Computed values

Within LDA, the (10-10) face of ZnO (zinc(II) oxide) (14.2-Å-thick slab) is found to have an ionization energy of 6.24 eV. In experiments on the (10-10) surface of ZnO (P63mc), the ionisation energy is 7.82 eV ((10-10) face).
Within PBEsol, Sr3GaN3 (0001) (P63/m) (8.1-Å-thick slab) is found to have an ionization energy of 3.50 eV.
The (010) surface of SnMgO2 (P21/m) (7.0 Å film) was studied in PBE+D3(BJ), where its ionization energy equals 4.58 eV.
The (100) face of ZrO2 (zirconium oxide) (P42/nmc) (9.0-Å-thick slab) was studied in RPBE, where its ionization energy equals 5.13 eV.
CdZnSeTe (11-20) (R3m) (12.7-Å-thick slab) was studied in r2SCAN, where its ionization energy equals 5.45 eV.
A film with its surfaces parallel to the (100) planes of ordered Hg0.5Zn0.5F2 (~10 Å thick ({110} of the parent tetragonal lattice)) was studied in WC, where its ionization energy equals 7.72 eV.
Within PBEsol, the (11-20) face of alpha-alane (aluminium hydride) (8.8-Å-thick slab) is found to have an ionization energy of 6.43 eV.
Within optB88-vdW, an isolated sheet of HfZrSSe2Te is found to have an ionization energy of 5.28 eV.
4H-silicon carbide (10-10) (P63mc) (H-capped slab of thickness 8.1 Å) was studied in WC, where its ionization energy equals 5.00 eV.
Hg2Zn3S4Se (010) (Imm2) (7.9-Å-thick slab) was studied in r2SCAN+D4, where its ionization energy equals 5.53 eV.
Within revPBE, ordered GeS0.5Te0.5 (010) (Cm) (8.1-Å-thick slab) is found to have an ionization energy of 4.78 eV.
An isolated sheet of ordered GeS0.5Se0.5 (Pmc21) (1-layer) was studied in LDA, where its ionization energy equals 5.02 eV. Experimentally, GeS0.5Se0.5 (alloy, Pnma) has an ionisation energy of 5.6 eV (XPS).
An isolated sheet of β-gallium(II) selenide (P63/mmc) (N = 4 layers) was studied in r2SCAN+D3(BJ), where its ionization energy equals 5.50 eV. Experimentally, GaSe (phase not stated) has an ionisation energy of 5.4 eV.
The (110) face of SnS2 (tin(IV) sulfide) (I-42d) (6.1-Å-thick slab) was studied in PBEsol, where its ionization energy equals 6.47 eV. Experiment gives SnS2 (P-3m1) an ionisation energy of 6.44 eV (single crystal, 300 K, slight surface contamination, possible band bending, XPS).
Within HSE06@PBE, the (010) surface of BaSeS (Cc) (9.8 Å film) is found to have an ionization energy of 4.97 eV.
YScIn2N4 (11-20) (R-3m) (6.7-Å-thick slab) was studied in PBEsol, where its ionization energy equals 4.06 eV.
CdSnSb2 (11-20) (R3m) (4.6-Å-thick slab) was studied in PBEsol, where its ionization energy equals 4.94 eV.
CuPt-ordered In0.5Ga0.5As (11-20) (8.3-Å-thick slab) was studied in r2SCAN, where its ionization energy equals 5.19 eV.
alpha-ytterbium dihydride (110) (8.9-Å-thick slab) was studied in r2SCAN (remark: 4f levels left out), where its ionization energy equals 5.07 eV.
Within PBEsol, the (10-10) surface of Pb3S2Se (P-3m1) (11.0 Å film) is found to have an ionization energy of 4.86 eV.
The (110) face of GaP (gallium(III) phosphide) (5.8-Å-thick slab) was studied in PBEsol+D3(BJ), where its ionization energy equals 5.36 eV. Measurements on it find an ionisation energy of 5.95 eV ((110) face).
Within HSE06, an isolated sheet of beta-H2NiO2 (1-layer) is found to have an ionization energy of 4.18 eV.
Within HSE06@PBE, the (110) face of NaCl (table salt) (11.9-Å-thick slab) is found to have an ionization energy of 7.30 eV. When NaCl (Fm-3m) is measured, the ionisation energy is 8.54 eV (photoelectric threshold).
The (010) surface of Bi2Sb2Te5Se (Cm) (6.4 Å film) was studied in LDA, where its ionization energy equals 4.95 eV.